Calculated properties

With rev-vdW-DF2, we obtain for hexagonal close-packed Ru ((0001)-plane biaxial strain: +0.75%) a DOS near E$_{F}$ (about ±0.2 eV) of 0.803 states/eV per atom, an avg. Fermi velocity v$_{F}$ of 6.759 10⁵ m/s, a ΔE vs. the undeformed cell of 3.073 meV atom⁻¹ and a mean in-plane normal stress in the tension-positive convention of 4.663 GPa. With GGA-PBEsol, we obtain for L21 MnCo$_{2}$Ge a DOS near E$_{F}$ (about ±0.2 eV) of 0.321 states/eV per atom, an avg. Fermi velocity v$_{F}$ of 5.013 10⁵ m/s, a spin polarization near the Fermi level of 97.59 %, a polycrystalline shear modulus in the Voigt-Reuss-Hill approximation of 103.3 GPa, a Young's modulus E in the Hill approximation of 269.4 GPa and an elastic stiffness constant C$_{11}$ of 312.6 GPa. Calculations on Pd2AuHg (space group Fm-3m) with r²SCAN yield a DOS near E$_{F}$ (about ±0.2 eV) of 0.279 states/eV per atom and an avg. Fermi velocity v$_{F}$ of 8.028 10⁵ m/s. With GGA-PBE, we obtain for Ag$_{3}$In (space group P-6m2) a DOS near E$_{F}$ (about ±0.2 eV) of 0.269 states/eV per atom, an avg. Fermi velocity v$_{F}$ of 11.28 10⁵ m/s, a polycrystalline shear modulus in the Voigt-Reuss-Hill approximation of 19.53 GPa, a Young's modulus E in the Hill approximation of 53.71 GPa, an elastic stiffness constant C$_{11}$ of 89.82 GPa and an elastic stiffness constant C$_{12}$ of 62.03 GPa. Experiment gives Ag3In (alloy, P63/mmc) a Young's modulus of 82.3 GPa (303 K, nanoindentation). Calculations on Fe6PtAu (space group P4/mmm) (-0.75% uniaxial strain along [110]) with GGA-PBEsol yield a DOS near E$_{F}$ (about ±0.2 eV) of 0.993 states/eV per atom, a spin polarization near the Fermi level of -58.79 %, a highest spin moment of any atom of 2.655 μB, a ΔE vs. the undeformed cell of 0.445 meV atom⁻¹ and a uniaxial stress σ (positive in tension) of -1.436 GPa. With revPBE, we obtain for Ti$_{2}$NbTa$_{2}$C$_{5}$ (space group R3m) (+1% biaxial strain parallel to (10-10), zero out-of-plane strain) a DOS near E$_{F}$ (about ±0.2 eV) of 0.313 states/eV per atom. With rev-vdW-DF2, we obtain for SnWSe4 (space group P2/m) (at 4 GPa) a DOS near E$_{F}$ (about ±0.2 eV) of 0.406 states/eV per atom. Calculations on tetragonal La2CoO4 (space group I4/mmm) with WC yield a DOS near E$_{F}$ (about ±0.2 eV) of 0.327 states/eV per atom, a spin polarization near the Fermi level of -73.59 % and a highest spin moment of any atom of 1.885 μB. When La2CoO4 (Cmce) is measured, the ordered moment is 2.9 μB (for Co). Calculations on Ti$_{3}$Ni$_{3}$Ga$_{2}$B (space group Amm2) with DFT-LDA yield a DOS near E$_{F}$ (about ±0.2 eV) of 0.736 states/eV per atom. Calculations on 1H-CaAlSi ((0001)-plane biaxial strain: +0.5%) with GGA-PBE yield a DOS near E$_{F}$ (about ±0.2 eV) of 0.349 states/eV per atom, an avg. Fermi velocity v$_{F}$ of 6.503 10⁵ m/s, a ΔE vs. the undeformed cell of 0.613 meV atom⁻¹ and a mean in-plane normal stress in the tension-positive convention of 0.964 GPa. Calculations on Ta3NbN4 (space group P3m1) with r²SCAN yield a DOS near E$_{F}$ (about ±0.2 eV) of 0.193 states/eV per atom. Calculations on vacancy-ordered double perovskite Cs$_{2}$WCl$_{6}$ with r²SCAN yield a DOS near E$_{F}$ (about ±0.2 eV) of 1.409 states/eV per atom, a polycrystalline shear modulus in the Voigt-Reuss-Hill approximation of 6.25 GPa, a Young's modulus E in the Hill approximation of 16.06 GPa, an elastic stiffness constant C$_{11}$ of 18.36 GPa, an elastic stiffness constant C$_{12}$ of 9.46 GPa and an elastic stiffness constant C$_{44}$ of 7.85 GPa. With r2SCAN+rVV10, we obtain for SnReS$_{4}$ (space group P2/m) (P = 4 GPa) (remark: doubtful: the average over energy may be far from the value at the Fermi level itself, and can even change the other way) a DOS near E$_{F}$ (about ±0.2 eV) of 0.583 states/eV per atom. With GGA-PBE, we obtain for TaSi$_{2}$C$_{3}$ (space group P3m1) a DOS near E$_{F}$ (about ±0.2 eV) of 0.383 states/eV per atom. With GGA-PBE, we obtain for ZrTaWSi$_{6}$ (space group P2) a DOS near E$_{F}$ (about ±0.2 eV) of 0.312 states/eV per atom. With RPBE, we obtain for Ti$_{3}$Co$_{3}$GeSi$_{2}$ (space group P-62m) a DOS near E$_{F}$ (about ±0.2 eV) of 0.725 states/eV per atom.